Simulation summary

Pb<sub>3</sub>Sc<sub>5</sub> (P6<sub>3</sub>/mcm) / DFT-r2SCAN / lattice constant a: 8.509 Å / c-axis lattice parameter: 6.188 Å [measured: a = 8.467, c = 6.158 Å (diffraction)]
hexagonal diiron phosphide / r²SCAN+D3 / lattice constant a: 5.759 Å / c-axis lattice parameter: 3.384 Å [measured: a = 5.87, c = 3.46 Å (C22 type)]
A15 Cr<sub>3</sub>Ga / rev-vdW-DF2 / lattice constant a: 4.564 Å [measured: a = 4.645 Å (Cr3Si type)]
BaIn<sub>2</sub>La<sub>2</sub>S<sub>7</sub> (Pbam) / vdW-DF3-opt2 / lattice constant a: 11.558 Å / lattice parameter b: 12.355 Å / c-axis lattice parameter: 4.065 Å
chrome carbide (Pnma) / DFT-r2SCAN / lattice constant a: 5.549 Å / lattice parameter b: 2.796 Å / c-axis lattice parameter: 11.501 Å [measured: a = 5.553 Å (on the paper's own axes)]
Fe2As (P4/nmm) / rev-vdW-DF2 / lattice constant a: 3.597 Å / c-axis lattice parameter: 5.816 Å [measured: a = 3.627, c = 5.973 Å (Cu2Sb type)]
NaP<sub>2</sub>S<sub>6</sub>Yb (P-1) / DFT-PBE / lattice constant a: 7.034 Å / lattice parameter b: 7.262 Å / unit-cell parameter α: 86.50 deg / unit-cell angle β: 87.64 deg / angle between the a and b axes: 88.55 deg
CdCeCsSe<sub>3</sub> (Cmcm) / r²SCAN+D4 / lattice constant a: 4.410 Å / lattice parameter b: 15.875 Å / c-axis lattice parameter: 11.465 Å [measured: a = 4.388, b = 15.758, c = 11.424 Å (153 K, diffraction, on the paper's own axes)]
cubic silver molybdate / PBE+D3 (remark: D3 may have made this false) / lattice constant a: 9.317 Å [measured: a = 9.313 Å (spinel type)]
α-lanthanum sulfide / vdW-DF2 / lattice constant a: 7.843 Å / lattice parameter b: 4.240 Å / c-axis lattice parameter: 16.303 Å [measured: a = 7.66, b = 4.22, c = 15.95 Å (diffraction, on the paper's own axes)]
In2Te3 (Imm2) / RPBE / lattice constant a: 4.548 Å / lattice parameter b: 13.802 Å / c-axis lattice parameter: 6.683 Å
BaF<sub>4</sub>Fe (Cmc2<sub>1</sub>) / PBE+D3 / lattice constant a: 4.316 Å / lattice parameter b: 14.998 Å / c-axis lattice parameter: 5.717 Å [measured: a = 4.24 Å (on the paper's own axes)]
wolframite-type manganese tungstate / vdW-DF3-opt2 / lattice constant a: 4.728 Å / lattice parameter b: 5.727 Å / c-axis lattice parameter: 4.991 Å / unit-cell angle β: 91.02 deg [measured: a = 4.824, b = 5.75, c = 4.99 Å (on the paper's own axes)]
2H-WSe2 (P63/mmc) / AM05 (remark: it relaxed far from the starting structure) / lattice constant a: 3.266 Å / c-axis lattice parameter: 20.536 Å [measured: a = 3.282, c = 12.96 Å (2H hexagonal, quoted from earlier work)]
InSb2S4Cl (C2/m) / BEEF-vdW / lattice constant a: 20.618 Å / lattice parameter b: 3.920 Å / c-axis lattice parameter: 12.023 Å / unit-cell angle β: 119.29 deg [measured: a = 19.877, b = 3.852, c = 11.484 Å (293 K, X-ray diffraction, on the paper's own axes)]
Au2HfAl (Fm-3m) / r²SCAN0 / lattice constant a: 6.554 Å [measured: a = 6.55 Å (Cu2AlMn type, from two-phase alloy of this nominal composition, X-ray powder diffraction)]
tetragonal bismuth oxyiodide (P4/nmm) / SCAN / lattice constant a: 4.003 Å / c-axis lattice parameter: 9.535 Å [measured: a = 3.99, c = 9.21 Å (powder, 295 K, X-ray diffraction)]
C<sub>2</sub>GeTi<sub>3</sub> (P6<sub>3</sub>/mmc) / SCAN / lattice constant a: 3.081 Å / c-axis lattice parameter: 17.749 Å [measured: a = 3.07, c = 17.76 Å]
antifluorite sodium sulfide (Fm-3m) / PBE0 / lattice constant a: 6.522 Å [measured: a = 6.53 Å (fluorite, X-ray diffraction)]
BiO<sub>12</sub>Pb<sub>3</sub>V<sub>3</sub> (Cc) / DFT-PBE / lattice constant a: 10.989 Å / lattice parameter b: 15.550 Å / c-axis lattice parameter: 9.502 Å / unit-cell angle β: 125.32 deg
L21 Co<sub>2</sub>GaV / DFT (LDA) / lattice constant a: 5.624 Å [measured: a = 5.779 Å]
MnIrSn (F-43m) / DFT-PBE / lattice constant a: 6.147 Å [measured: a = 6.182 Å (diffraction)]
bismuth selenoiodide (Pnma) / rev-vdW-DF2 / lattice constant a: 8.749 Å / lattice parameter b: 4.233 Å / c-axis lattice parameter: 10.678 Å [measured: a = 8.697, b = 4.221, c = 10.574 Å (293 K, diffraction, on the paper's own axes)]
BFe<sub>2</sub>O<sub>12</sub>P<sub>3</sub> (P6<sub>3</sub>/m) / DFT-r2SCAN / lattice constant a: 8.026 Å / c-axis lattice parameter: 7.427 Å [measured: a = 8.035, c = 7.416 Å (hexagonal, single crystal)]
zinc tungstate (P2/c) / revPBE / lattice constant a: 4.786 Å / lattice parameter b: 5.948 Å / c-axis lattice parameter: 4.962 Å / unit-cell angle β: 91.70 deg [measured: a = 4.698, b = 5.722, c = 4.928 Å (powder XRD, on the paper's own axes)]
Tl2Ba2CaCu2O8 (I4/mmm) / DFT-r2SCAN / lattice constant a: 3.849 Å / c-axis lattice parameter: 29.969 Å [measured: a = 3.855, c = 29.318 Å (some Tl/Ca site mixing)]
β-gallium oxide / rev-vdW-DF2 / lattice constant a: 12.360 Å / lattice parameter b: 3.071 Å / c-axis lattice parameter: 5.854 Å / unit-cell angle β: 103.77 deg [measured: a = 12.214, b = 3.037, c = 5.798 Å (beta (monoclinic), on the paper's own axes)]
tetragonal strontium molybdate / PBE0 / lattice constant a: 5.418 Å / c-axis lattice parameter: 12.043 Å [measured: a = 5.371, c = 11.964 Å (tetragonal)]
fluorite terbium dioxide (Fm-3m), 4f electrons treated as valence / PBE+U / lattice constant a: 5.394 Å [measured: a = 5.21 Å (CaF2 type (C1))]
sodium trihydrogen selenite (P2<sub>1</sub>/c) / optB88-vdW / lattice constant a: 5.764 Å / lattice parameter b: 4.803 Å / c-axis lattice parameter: 11.617 Å / unit-cell angle β: 118.71 deg
α-molybdenum trioxide (Pnma) / revPBE+D3 (remark: D3 may have made this false) / lattice constant a: 14.138 Å / lattice parameter b: 3.674 Å / c-axis lattice parameter: 3.943 Å [measured: a = 13.864, b = 3.698, c = 3.958 Å (powder X-ray diffraction, on the paper's own axes)]
Cu<sub>3</sub>SbSe<sub>3</sub> (Pnma) / B3LYP / lattice constant a: 8.163 Å / lattice parameter b: 10.780 Å / c-axis lattice parameter: 7.359 Å [measured: a = 7.987, b = 10.614, c = 6.837 Å (diffraction, on the paper's own axes)]